First-principles data

CdCl2, two-dimensional (2D) nanosheet, bilayer, 180° twist, Cl on top of Cl / r2SCAN+rVV10 / ionization potential: 8.36 eV
Co2Zn2O2TeSe (P3m1), 1 + 1 superlattice / LAK / net spin moment: 0.70 μB/atom
WS2, sheet / PBE+D3(BJ) / ionization potential: 5.69 eV
InGa3P4 (Pmm2) / DFT-r2SCAN / calculated VBM–CBM gap: 1.69 eV
PdPtNi2Zn4 (Pmmm, No. 47), (1+1) SL / MACE-MPA-0 (machine-learned potential) / enthalpy of formation: -0.39 eV/atom
InGaB2P2Sb2 (P3m1), 3 + 3 superlattice / DFT (LDA) (remark: doubtful: the gap is so narrow that the bands may be crossed or inverted) / calculated VBM–CBM gap: 0.01 eV
MnFeCo (I4mm, No. 107) / DFT-PBE (remark: doubtful: the cells may be in different spin or electronic states, so their differences needn't come from the stated change) / enthalpy of formation: 0.07 eV/atom
cubic perovskite SrHfO3 / DFT-PBE (remark: doubtful: it includes the strain energy of another functional's geometry) / enthalpy of formation: -3.28 eV/atom [expt.: SrHfO3 (Pnma): formation enthalpy = -1784 kJ/mol (298 K, Kubaschewski's thermochemical tables)]
HfVO4 (I-4m2, No. 119) / DFT-r2SCAN / maximum atom-resolved spin moment: 1.075 μB
Rb4KNaAu2O2 (P4/mmm, No. 123), (1+1) SL / SevenNet-l3i5 (machine-learned potential) / cell volume per atom: 31.6 Å³ per atom
WMoSe2S2 (P-6m2, No. 187), (2+2) SL / GFN1-xTB (tight binding) (remark: doubtful: it relaxed to a cell whose proportions differ from the given one's by over 8%) / electron band mass: 0.83 mₑ
VSiC2 (P63mc) / DFT-PBE / ρ_calc: 3.855 g/cm³ / ⟨d_NN⟩: 1.914 Å / lattice parameter a: 3.120 Å / lattice parameter c: 10.53 Å / mean bond length at the V site for 4-fold coordination: 1.967 Å